Computed values

Calculations on NdMo2O7 [P42/mnm, No. 136] with r2SCAN yield an atomic volume of 12.8 Å³ per atom.
With r2SCAN+rVV10, we obtain for Ta2NiO4Se2 [C2/c, No. 15] an atomic volume of 15.4 Å³ per atom.
With r2SCAN, we obtain for Zn3Be2O5 [P3, No. 143] an atomic volume of 9.8 Å³ per atom.
Calculations on BaBe2N2 [I4/mcm, No. 140] with SCAN yield an atomic volume of 13.4 Å³ per atom.
Calculations on MgAuInS2 [P3, No. 143] with r2SCAN+rVV10 yield an atomic volume of 20.1 Å³ per atom.
With vdW-DF-cx, we obtain for GaSe [I-4] an atomic volume of 22.6 Å³ per atom. Experiment gives GaSe (P63/mmc) a volume of 24.24 Å³/atom (diffraction).
With r2SCAN+rVV10, we obtain for Cu3SF [P21/m, No. 11] an atomic volume of 15.2 Å³ per atom.
Calculations on K2LiCrH6 [P-3m1, No. 164] with r2SCAN yield an atomic volume of 14.0 Å³ per atom.
Calculations on PbSi6 [P-3m1, No. 164] with r2SCAN yield an atomic volume of 21.9 Å³ per atom.
With r2SCAN, we obtain for LaAlO3 [P21/m] an atomic volume of 14.1 Å³ per atom. When LaAlO3 (Pm-3m) is measured, the volume is 11.08 Å³/atom (diffraction).
With r2SCAN+U, we obtain for Li4Cr3Nb2V3O16 [Cm, No. 8] an atomic volume of 10.2 Å³ per atom.
Calculations on WC-type NbN with r2SCAN yield an atomic volume of 10.9 Å³ per atom. Experimentally, it has a volume of 10.44 Å³/atom (diffraction).
Calculations on InTi4N5 [P-3m1, No. 164] with r2SCAN yield an atomic volume of 11.3 Å³ per atom.
With r2SCAN+rVV10, we obtain for Zr2SnO6 [P21/c] an atomic volume of 11.7 Å³ per atom.
With r2SCAN+rVV10, we obtain for LaYGa2O6 [Pmn21, No. 31] an atomic volume of 11.4 Å³ per atom.
With r2SCAN+rVV10, we obtain for In2SnS5 [Cm] an atomic volume of 23.3 Å³ per atom.
Calculations on Cr2Si [Pnma, No. 62] with r2SCAN yield an atomic volume of 13.1 Å³ per atom.
Calculations on LaIrAs [I41md] with revTPSS yield an atomic volume of 21.7 Å³ per atom.
With r2SCAN, we obtain for Cr2C [P-3m1, No. 164] (without spin polarization) an atomic volume of 9.7 Å³ per atom.
With r2SCAN, we obtain for Sr3YFeN4 [P21/c] an atomic volume of 17.1 Å³ per atom.
Calculations on K4FeTe3 [P21/m, No. 11] with HSE06 yield an atomic volume of 41.6 Å³ per atom.
With r2SCAN, we obtain for MgAl3GeN5 [Pmn21, No. 31] an atomic volume of 10.9 Å³ per atom.
With r2SCAN+rVV10, we obtain for SnSiO4 [P21] an atomic volume of 11.6 Å³ per atom.
With r2SCAN+rVV10, we obtain for Ti3S4F [P-3c1, No. 165] an atomic volume of 16.9 Å³ per atom.
Calculations on InSi3N5 [Imm2, No. 44] with r2SCAN yield an atomic volume of 11.8 Å³ per atom.
With r2SCAN, we obtain for RhAu2Al6 [I4/mmm] an atomic volume of 17.6 Å³ per atom.
Calculations on Mg2FeO3(OH)2 [P63/mmc] with r2SCAN+rVV10 yield an atomic volume of 9.1 Å³ per atom.
Calculations on PdTe15O31 [P1, No. 1] with HSE06+D3 yield an atomic volume of 14.3 Å³ per atom.
Calculations on La3MoAs5 [P21/m, No. 11] with r2SCAN+rVV10 yield an atomic volume of 24.9 Å³ per atom.
With r2SCAN+rVV10, we obtain for Pd2S [I-43d, No. 220] an atomic volume of 16.0 Å³ per atom.
Calculations on Mn2Fe2OsF15 [P21/c, No. 14] with r2SCAN+U yield an atomic volume of 13.6 Å³ per atom.
Calculations on Sr2ZnCoO4 [P3121] with HSE06 yield an atomic volume of 15.2 Å³ per atom.